Calculated properties

Task: estimate the MACE-MPA-0 (machine-learned potential) result for BeZn2CdSeTe3 [Pm] (pressurized to 4 GPa).
Answer: atomic volume 26.1 Å³ per atom

Task: estimate the HSE06 hybrid DFT result for Ta4MoW5 [P4/mmm].
Answer: E_form -0.10 eV/atom

Task: estimate the AM05 result for SrSbAsO6 [P312].
Answer: atomic volume 13.8 Å³ per atom

Q: What does r2SCAN+rVV10 give for B2 RhAl [Pm-3m] ((110) biaxial strain, ε = -3%)?
A: The D(E) averaged from about 0.2 eV below to about 0.2 eV above E_F is 0.266 states/eV per atom, the average Fermi velocity is 5.647 10⁵ m/s, the strain energy is 35.30 meV atom⁻¹ and the average in-plane normal stress (+ tensile, − compressive) is -15.13 GPa.

Q: What does PET-OMAD-S (machine-learned potential) give for AgInTe2 [P-4m2]?
A: The E_form is -0.21 eV/atom.
Measurements on AgInTe2 (I-42d) find a formation enthalpy of -115.1 kJ/mol (powder, 298 K, solid-state EMF at 420-489 K).

Q: What does r2SCAN+D3(BJ)-ATM+SOC give for PdZnAgCu [P4mm]?
A: The atomic volume is 14.1 Å³ per atom.

Q: What does MS2 give for SrSnSSe [Pmm2] (remark: doubtful: it includes the strain energy of another functional's geometry)?
A: The E_form is -1.32 eV/atom.

Q: What does DFT (PBEsol) give for Zr4PtGe [I422]?
A: The atomic volume is 19.6 Å³ per atom.

Task: estimate the PBEsol+U result for BaNbBiO6 [P312].
Answer: atomic volume 16.4 Å³ per atom

Q: What does DFT (PBEsol) give for NaGaGeSe3S [P1]?
A: The compression modulus is 22 GPa.

Q: What does r2SCAN+rVV10 give for MgYCu4 [F-43m]?
A: The E_form is -0.22 eV/atom.

Q: What does PET-OMat-S (machine-learned potential) give for SnB [R3m]?
A: The atomic volume is 17.2 Å³ per atom.

Task: estimate the PET-OMAD-S (machine-learned potential) result for In3GaP3Sb [Pmm2].
Answer: compression modulus 59 GPa

Task: estimate the r2SCAN meta-GGA result for NaMgCuSe2 [P2/c].
Answer: average Na-site bond length (6 nearest neighbors) 3.142 Å

Q: What does DFT (PBEsol) give for AuGaS2 [R-3m]?
A: The compression modulus is 80 GPa.

Q: What does MS1 give for LaCoIn5 [P4/mmm]?
A: The E_form is -0.34 eV/atom.